Calculated properties

formula, space group, case, method, remark, result, experiment
B2 CoAl, -, -, HISS, -, theoretical band gap 0.00 eV, "band gap 0 eV (metallic, no gap)"
Be1 Br3 Cs1, Cmc2_1, -, r²SCAN, -, mean electron mass 0.36 m_e, -
Al4 As4 In1 P1, R3m, uniaxial strain ∥ [0001]: +1.5%, PBEsol, doubtful, mean electronic relative permittivity 10.13; long-wavelength refractive index (mean over directions) 3.182, -
Br1 O1 Sr1, C2/m, pressurized to 6 GPa, LDA, -, volume 18.6 Å³/atom, -
Ba4 Li1 Zn1, P4/mmm, -, PET-OMat-S (machine-learned potential), -, shear modulus (Hill average) 7.18 GPa; Young's modulus (Hill average) 17.43 GPa; elastic constant C11 21.23 GPa; elastic constant C12 4.60 GPa; elastic constant C13 6.02 GPa; elastic constant C33 16.06 GPa, -
Ge1 Si1, Cm, pressurized to 3 GPa, PBEsol, -, volume 20.6 Å³/atom, -
As2 Cd1 Sn1, P-4m2, -, PET-OMAD-S (machine-learned potential), without LO-TO splitting, top optical phonon 221 cm-1, -
Cu1 Y1 Zr2, P4mm, -, PBEsol, -, volume 21.3 Å³/atom, -
Ca1 F1 H2 Rb1, P4/mmm, uniaxial strain ∥ [100]: +1.6%, r²SCAN, -, static permittivity 11.0, -
Al2 Cr1 N1 Sc1, P4/mmm, cell parameters taken from CrFe2ScN, r²SCAN, doubtful, highest zone-centre vibration of the computed cell 650.6 cm⁻¹, -
Cd1 Hg1 Se2, R3m, -, r²SCAN, -, volume 29.2 Å³/atom, -
TiCoAgCu, F-43m, -, MS-PBEl, -, net moment 0.28 μB/atom, -
Hg1 S5 Se1 Zn5, P3m1, -, PBEsol, -, hole mass (harmonic mean over directions) 0.376 m_e; shear modulus (Hill average) 28.94 GPa; Young's modulus (Hill average) 76.53 GPa; elastic constant C11 109.9 GPa; elastic constant C12 54.13 GPa, -
Ag2 Ba4 C1 Co2 N1, I4/mmm, -, MACE-MPA-0 (machine-learned potential), -, energy of formation -0.13 eV/atom, -
Mg2Zn4Se4STe, P1, -, HSE06, -, theoretical smallest direct gap 2.782 eV, -
C1 Si1 Ta2, R-3m, -, PBEsol, -, volume 13.8 Å³/atom, -
Al3 As6 Bi1 Ga2, P3m1, cell parameters taken from InGa2Al3As6, HISS, -, theoretical band gap 0.67 eV, -
Au1 Cs1 H2, R-3m, -, TASK, -, mean electron mass 0.61 m_e, -
CdPbSnSe3, P3m1, -, PBEsol, -, energy of formation -0.48 eV/atom, -
As1 In4 N1 P2, P-4m2, -, PBEsol, -, elastic constant C44 39.57 GPa; Poisson's ratio (Hill average) 0.317; Vickers hardness (empirical estimate) 4.668 GPa; longitudinal speed of sound in a polycrystal 4.591 km/s; transverse speed of sound in a polycrystal 2.376 km/s; elastic Debye temperature 277.9 K, -
Mo1 Pd2 Ta1, Cmmm, -, optB88-vdW, doubtful: it includes the strain energy of another functional's geometry, energy of formation -0.16 eV/atom, -
CaCdF4, P4/mmm, -, WC, -, volume 13.2 Å³/atom, -
Ga1 La1 Si1, C2/m, -, r²SCAN, -, "density of states within about 0.2 eV of the Fermi level 0.406 states/eV per atom; Drude plasma energy (mean over directions) 2.897 eV; resistivity times mean free path, ρλ (mean over directions) 29.40 10⁻¹⁶ Ω m²", -
As2 Cd1 Ge1 In2 Sb2, Fmm2, -, LDA, -, volume 28.9 Å³/atom, -
Bi1 La1 Rb2 S4, P2/m, pressurized to 4 GPa, HSE06, -, lattice constant a 7.148 Å; lattice constant b 4.129 Å; lattice constant c 7.802 Å; density 4.899 g/cm³; mean distance to the nearest neighbour 2.920 Å; mean distance from the La site to its 6 nearest neighbours 2.851 Å, -
Co2 Ni1 Pt1, P4/mmm, -, r²SCAN+rVV10, -, energy of formation -0.12 eV/atom, -
Ga4PAs2Sb, P-42m, -, PET-OMAD-S (machine-learned potential), -, elastic constant C44 48.65 GPa; Poisson's ratio (Hill average) 0.249; Vickers hardness (empirical estimate) 5.645 GPa; longitudinal speed of sound in a polycrystal 4.654 km/s; transverse speed of sound in a polycrystal 2.691 km/s; elastic Debye temperature 311.0 K, -
Co1 Ga1 Ge1, P4/nmm, -, WC, -, net moment 0.17 μB/atom, -
Au4 Li1 Y1, R3m, -, WC, doubtful: it includes the strain energy of another functional's geometry, energy of formation -0.62 eV/atom, -
monoclinic InVO4, C2/m, -, SevenNet-l3i5 (machine-learned potential), without LO-TO splitting, top optical phonon 939 cm-1, InVO4 (Cmcm): highest zone-centre phonon 918 cm⁻¹ (Raman)
In2AlGaAs2Sb2, Pm, -, HSE06, -, mean electron mass 0.05 m_e, -
Bi1 O12 Y6, R-3, "biaxial ε∥ = -4.5%, (11-20) plane", PBEsol, -, "density of states within about 0.4 eV of the Fermi level 0.499 states/eV per atom; energy relative to the unstrained cell 44.67 meV/atom; mean in-plane stress, positive in tension -12.04 GPa", -